With LAK, we obtain for Ag1 Ru1 (space group Cmmm, no. 65) a DOS within ~0.2 eV of EF of 0.587 states/eV per atom, a mean Fermi speed of 6.846 10⁵ m/s, a spin polarization near the Fermi level of -21.84 % and a maximum local spin moment of 1.505 Bohr magnetons.
With PET-OMat-S+D3(BJ) (machine-learned potential), we obtain for Sr3AsCl3 (space group Pm-3m) a lowest zone-centre optic mode frequency (negative when imaginary) of 57.48 cm-1.
Calculations on 2H-SnS2 (space group P-3m1) (+1.6% biaxial strain in the (0001) plane, other dimensions held) with PBE+D3(BJ) yield a static dielectric constant κ of 15.8. When unstrained SnS2 (P-3m1) is measured, the static permittivity is 6.2 (along c).
Calculations on C6 Hf2 Nb1 Ti3 (space group C2/m, no. 12) (-1.2% biaxial strain in the (001) plane) with PBE yield an atomic volume of 11.0 Å³ per atom.